Computed values

HSEsol predicts that Mg3Hg4Cd8SnS16 in Pm has a calculated E_gap of 0.89 eV.
r2SCAN predicts that AcGe3 in P63/mmc has a calculated E_gap of 0.00 eV.
r2SCAN+rVV10 predicts that TlIn4Al5F30 in P-1 has a calculated E_gap of 4.57 eV.
HSE06 predicts that cadmium metaarsenate in P-31m has a calculated E_gap of 4.20 eV.
G0W0 with spin-orbit coupling gives Ca4MgTe3Se2 in Immm a calculated E_gap of 3.06 eV.
HSE06 predicts that Na3BiO4 in P2/c has a calculated E_gap of 2.61 eV. In the lab, it shows a band gap of 2.61 eV (monoclinic, powder).
r2SCAN gives Cs2AgVSe2S2 in Fdd2 a calculated E_gap of 1.47 eV.
HSE06 predicts that Sn7OsSi16O48 in P2 has a calculated E_gap of 2.20 eV.
r2SCAN predicts that Hf2N2Po in P21/c has a calculated E_gap of 0.44 eV.
HSE06 gives RaB2O4 in C2/m a calculated E_gap of 6.47 eV.
r2SCAN gives PrMg2Ni9 in R-3m (remark: 4f levels left out) a calculated E_gap of 0.00 eV.
r2SCAN gives Mg4W13Ru12 in I-43m (no spin) a calculated E_gap of 0.00 eV.
HSE06 predicts that Na3Sn2GeP3 in P31m has a calculated E_gap of 1.01 eV.
HSE06 gives NaWS3 in P-1 a calculated E_gap of 2.32 eV.
DD-r2SCANH gives SiCH2 in P3m1 a calculated E_gap of 6.17 eV.
r2SCANh predicts that PbLa3Mo6O24 in P1 has a calculated E_gap of 1.98 eV.
HSE06 gives Se8S in C2 a calculated E_gap of 1.70 eV.
r2SCAN+rVV10 gives AgCdAlTe3 in Cm a calculated E_gap of 0.92 eV.
G0W0 with spin-orbit coupling predicts that ScIn3P4 in P63mc has a calculated E_gap of 2.41 eV.
HSE06 gives Cs2HfS4 in Pbca a calculated E_gap of 3.12 eV.
r2SCAN predicts that WRe in P21/m has a calculated E_gap of 0.00 eV.
HSE06 gives yttrium sesquitelluride in C2/m a calculated E_gap of 1.37 eV.
PBEsol gives Hf7N in P63/mmc a calculated E_gap of 0.00 eV.
HSE06 gives Mg5Sn3Si2P10 in I-4 a calculated E_gap of 2.30 eV.
r2SCAN predicts that CuAl3P2Se2 in P-4m2 has a calculated E_gap of 1.20 eV.
HSE06 predicts that Mg2Cr3N5 in P63/mmc has a calculated E_gap of 0.00 eV.
HSE06 predicts that Sr4LaBiTe4 in I4/m has a calculated E_gap of 1.21 eV.
GW (G₀W₀@HSE06) gives tantalum dioxyfluoride in Imma (start: HSE06) a calculated E_gap of 5.48 eV. In the lab, TaO2F (perovskite-type with empty A site, Pm-3m) shows a band gap of 4.1 eV (powder, diffuse reflectance).
HSE06 predicts that PmSmMgSiO6 in P21 (remark: 4f levels left out) has a calculated E_gap of 6.15 eV.
HSE06 gives RbYHf2O6 in P-31m a calculated E_gap of 6.17 eV.
HSE06 predicts that aragonite-type samarium borate (remark: 4f levels left out) has a calculated E_gap of 6.47 eV.
HSE06 gives silicon dioxide in I41/amd a calculated E_gap of 7.47 eV. Experimentally, SiO2 (phase not stated) has a band gap of 8.8 eV (approximate value).